Computed values

| formula | symmetry | theory | remark | result | measured |
|---|---|---|---|---|---|
| NdCuO2 (01-12) | R-3m | r2SCAN | 4f levels left out | E_vac − E_VBM 4.4 eV | - |
| pyrochlore Bi2Sn2O7 | Fd-3m | r²SCANh, of the electrons alone, at long wavelengths | - | linear birefringence 0.000; real part of the refractive index 2.264 | - |
| Bi2InTe4 | R-3m | r²SCAN+rVV10 | - | theoretical E_g 0.0 eV | - |
| ordered Hf0.8Zr0.2C | I4/m | isotropic Eliashberg theory in r²SCAN | - | isotropic Migdal–Eliashberg critical temperature 0.0 K | - |
| Ba4Ta25O40 | P2/m | r2SCAN | - | bulk modulus K 200 GPa | - |
| KSnAs | P63mc | r2SCAN | without LO-TO splitting | highest Γ-point phonon frequency 220 cm-1 | - |
| zircon-type ScPO4 | I41/amd | r²SCAN+D4 | - | volume per atom 10 Å³/atom | volume 10.43 Å³/atom (diffraction) |
| LiY4Mg3 | R-3m | r2SCAN | the magnetic order is undecided | net magnetic moment μ 0.1 μ_B/atom | - |